{"formula": "Au2CdZn", "sg": "P4/mmm", "case": "started as Cmmm", "xc": "DFT (r2SCAN)", "mean density of states in a window of roughly ±0.2 eV centred on EF [states/eV per atom]": 0.222}
{"formula": "RhRu₅", "sg": "Cmmm", "xc": "HSEsol", "mean density of states in a window of roughly ±0.2 eV centred on EF [states/eV per atom]": 0.740}
{"formula": "Hf4Co2Cu", "sg": "R-3m", "xc": "r²SCAN+rVV10", "mean density of states in a window of roughly ±0.2 eV centred on EF [states/eV per atom]": 0.888}
{"formula": "CSc₂", "sg": "P3̄m1", "xc": "DFT (PBEsol)", "mean density of states in a window of roughly ±0.2 eV centred on EF [states/eV per atom]": 0.909, "⟨vF⟩ [10⁵ m/s]": 2.156}
{"formula": "Nb₅Ir", "sg": "C2/m", "xc": "HISS", "mean density of states in a window of roughly ±0.2 eV centred on EF [states/eV per atom]": 0.427}
{"formula": "Sc₃Cu₂Si₄", "sg": "C2/m", "xc": "DFT (r2SCAN)", "mean density of states in a window of roughly ±0.2 eV centred on EF [states/eV per atom]": 0.281}
{"formula": "LuPt₅As", "sg": "P4/mmm", "xc": "LAK", "mean density of states in a window of roughly ±0.2 eV centred on EF [states/eV per atom]": 0.240}
{"formula": "LaIrGa₂", "sg": "Cmcm", "xc": "TM", "mean density of states in a window of roughly ±0.2 eV centred on EF [states/eV per atom]": 0.649}
{"formula": "BaCaSnBiO₆", "sg": "F4̄3m", "case": "at 3 GPa", "xc": "TPSS", "mean density of states in a window of roughly ±0.2 eV centred on EF [states/eV per atom]": 0.108}
{"formula": "TaRuCo₂", "sg": "P4/mmm", "xc": "BEEF-vdW", "mean density of states in a window of roughly ±0.2 eV centred on EF [states/eV per atom]": 1.065, "⟨vF⟩ [10⁵ m/s]": 3.105}
{"formula": "AlB2-type chromium diboride", "case": "+2% biaxial strain in the (0001) plane", "observed": "unstrained CrB2 (hexagonal C32 (AlB2-type), P6/mmm): ordered moment = 0.5 μB (single crystal, for Cr, neutron scattering)", "xc": "hybrid DFT (HSE06)", "mean density of states in a window of roughly ±0.2 eV centred on EF [states/eV per atom]": 0.178, "spin polarisation near the Fermi level [%]": 5.51, "largest single-site spin moment (m_max) [μ_B]": 2.517}
{"formula": "CuAl2-type Ta₂Ni", "xc": "rSCAN", "mean density of states in a window of roughly ±0.2 eV centred on EF [states/eV per atom]": 0.897}
{"formula": "YCo2NiGa4", "sg": "R-3m", "case": "-1% uniaxial strain along [0001]", "xc": "hybrid DFT (HSE06)", "mean density of states in a window of roughly ±0.2 eV centred on EF [states/eV per atom]": 0.371, "ΔE vs. the undeformed cell [meV per atom]": 0.722, "σ_uniaxial (tensile > 0) [GPa]": -1.463}
{"formula": "V4IrNi3", "sg": "R-3m", "case": "at 3 GPa", "xc": "DFT (r2SCAN)", "remark": "doubtful", "mean density of states in a window of roughly ±0.2 eV centred on EF [states/eV per atom]": 0.822, "spin polarisation near the Fermi level [%]": -23.96, "largest single-site spin moment (m_max) [μ_B]": 1.342}
{"formula": "TaRh₅", "sg": "Cmmm", "case": "+0.5% biaxial strain in the (010) plane", "xc": "DFT (PBEsol)", "mean density of states in a window of roughly ±0.2 eV centred on EF [states/eV per atom]": 0.808, "ΔE vs. the undeformed cell [meV per atom]": 0.993, "average in-plane stress (tensile positive) [GPa]": 2.219}
{"formula": "Mn3Sn", "sg": "Fm-3m", "case": "-4.5% uniaxial strain along [001], other dimensions held", "observed": "unstrained Mn3Sn (phase not stated): ordered moment = 3 μB (for Mn, approximate, non-collinear 120 degree order)", "xc": "r²SCAN+rVV10", "remark": "not the ground state", "mean density of states in a window of roughly ±0.2 eV centred on EF [states/eV per atom]": 0.766, "⟨vF⟩ [10⁵ m/s]": 3.802, "spin polarisation near the Fermi level [%]": -49.92, "largest single-site spin moment (m_max) [μ_B]": 3.786}